DFT results

At the r2SCAN+U level, Cl5 Cs3 Ni1 [P6$_{3}$/mcm] shows a ΔH$_{f}$ of -1.8 eV atom⁻¹.
According to r2SCAN+rVV10, CoMnPN3 [Cc] has a largest atomic magnetic moment of 3.54 μ_B, a saturation magnetisation μ_0M_s of 0.00 T and an energy of the lowest non-ferromagnetic order relative to the ferromagnetic state of -430 meV per magnetic atom.
At the hybrid DFT (HSE06) level, Ra2ZnBi2 [Ibam] shows a calculated smallest direct band-gap energy E$_{g}$,dir of 0.78 eV.
According to DFT (r2SCAN), Co3 Mn1 P2 [Pmn2$_{1}$] has a total magnetic moment per atom of 0.0 Bohr magnetons per atom.
At the DFT (r2SCAN) level, Ge1 La1 Tc1 [P4/nmm] shows a mass per unit volume of 7.55 g/cm3, an energy relative to competing phases of 124 meV/atom, an E$_{coh}$ of 5.24 eV atom⁻¹ and a DOS(E$_{F}$) of 0.47 per eV per atom.
According to DFT (r2SCAN), Cu1 La4 O7 [C2/m] has a ΔH$_{f}$ of -3.2 eV atom⁻¹.
At the r2SCAN+rVV10 level, S4 Ta5 V1 [Aem2] shows a mass per unit volume of 10.06 g/cm3, an energy relative to competing phases of 92 meV/atom, an E$_{coh}$ of 6.74 eV atom⁻¹ and a DOS(E$_{F}$) of 0.09 per eV per atom.
At the DFT (r2SCAN) level, epsilon-titanium(II) oxide shows a total magnetic moment per atom of 0.0 Bohr magnetons per atom.
According to hybrid DFT (HSE06), Pb1 S3 Sr2 [P$\bar{3}$m1] has a calculated band gap E$_{g}$ of 2.8 eV.
At the DFT (r2SCAN) level, Fe9 S8 [Fm$\bar{3}$m] shows a volume of 17 Å³/atom.
At the r2SCAN+rVV10 level, Ba1 P1 Ru1 [P4/nmm] shows a mass per unit volume of 5.54 g/cm3, an energy relative to competing phases of -1 meV/atom, an E$_{coh}$ of 5.13 eV atom⁻¹ and a DOS(E$_{F}$) of 0.59 per eV per atom.
At the DFT-PBE level, B6 Os8 Y3 [Fmmm] shows a calculated band gap E$_{g}$ of 0.0 eV. When B6 Os8 Y3 (Fmmm) is measured, the band gap is 0 eV (a metal, no gap).
According to r2SCAN+rVV10, scheelite-type LiBiMo$_{2}$O$_{8}$ [I$\bar{4}$] has a volume of 13 Å³/atom.
At the r2SCAN+D4 level, H6 O1 Si2 [Cmc2$_{1}$] shows a volume of 14 Å³/atom. Experimentally, H6 O1 Si2 (P212121) has a volume of 13.08 Å³/atom (diffraction).
According to r2SCAN+rVV10, Co1 Na2 S2 [P4$_{2}$/nmc] has a calculated band gap E$_{g}$ of 1.1 eV.
According to DFT-PBE, Ca1 F6 Sn2 [P4$_{2}$/m] has a ΔH$_{f}$ of -2.8 eV atom⁻¹.